{"formula": "AgGaTa", "sg": "P4/nmm", "case": "using the VAgGa cell parameters", "xc": "HSE06", "computed band gap E_g [eV]": 0.00}
{"formula": "MgSe4W", "sg": "P2/c", "xc": "HSE06", "average volume per atom [Å³ per atom]": 23.6}
{"formula": "O4V2Zn", "sg": "Fd-3m", "xc": "r2SCAN", "remark": "not the ground state", "net spin moment [μ_B/atom]": 0.57}
{"formula": "BN", "sg": "P-6m2", "xc": "optB86b-vdW", "average volume per atom [Å³ per atom]": 8.8, "experimental value": "BN (F-43m): volume 5.91 Å³/atom (diffraction)"}